Calculations on Ca3Nb2O8 in R-3m with hybrid DFT (HSE06) yield a calculated band-gap energy of 5.84 eV.

Calculations on HfMoO5 (hafnium molybdenum oxide) in C2/c with hybrid DFT (HSE06) yield a calculated band-gap energy of 3.66 eV.

Calculations on SrIn2Se2S2 in Cccm with hybrid DFT (HSE06) yield a calculated band-gap energy of 2.92 eV.

Calculations on Sr3ZnGa8(SeO3)16 in P1 with hybrid DFT (HSE06) yield a calculated band-gap energy of 5.52 eV.

Calculations on the Lu-Ni-Ir compound LuNiIr in Imma with DFT (r2SCAN) yield a calculated band-gap energy of 0.00 eV.

With r²SCANh, we obtain for Y8MnSc18N27 in C2/m a calculated band-gap energy of 0.98 eV.

With hybrid DFT (HSE06), we obtain for Cs2Hg3Se4 in Ibam a calculated band-gap energy of 2.26 eV. Measurements on it find an optical gap of 2.1 eV (at an unstated temperature).

Calculations on Rb8Ta6O19 (rubidium tantalum oxide) in R-3 with DFT (r2SCAN) yield a calculated band-gap energy of 3.88 eV.

With hybrid DFT (HSE06), we obtain for PHSF2 in P2_1/c a calculated band-gap energy of 5.62 eV.

Calculations on Ni2NbBO6 in Pnma with r²SCAN+U yield a calculated band-gap energy of 3.34 eV.

With r²SCAN+U, we obtain for ZnMnO(AsO4) in Pnma a calculated band-gap energy of 1.10 eV.

Calculations on K2MgZnF6 (potassium magnesium zinc fluoride) in P4/mmm with DD-r²SCANH with spin-orbit coupling yield a calculated band-gap energy of 11.61 eV.

Calculations on ordered ZnSe0.8S0.2 in I-4m2 with DD-r²SCANH with spin-orbit coupling yield a calculated band-gap energy of 2.84 eV. Measurements on ZnSe0.8S0.2 (P63mc) find a band gap of 2.84 eV (nanostructure, UV-vis absorption edge).

With GW (G0W0 from r²SCAN), we obtain for dipotassium triselenide in Cmc2_1 (start: r²SCAN) a calculated band-gap energy of 1.99 eV.

Calculations on Ca7AgV8O16 (calcium silver vanadium oxide) in C2 with hybrid DFT (HSE06) yield a calculated band-gap energy of 1.64 eV.

With hybrid DFT (HSE06), we obtain for Cu2CdGeTe4 in I-42m a calculated band-gap energy of 0.75 eV.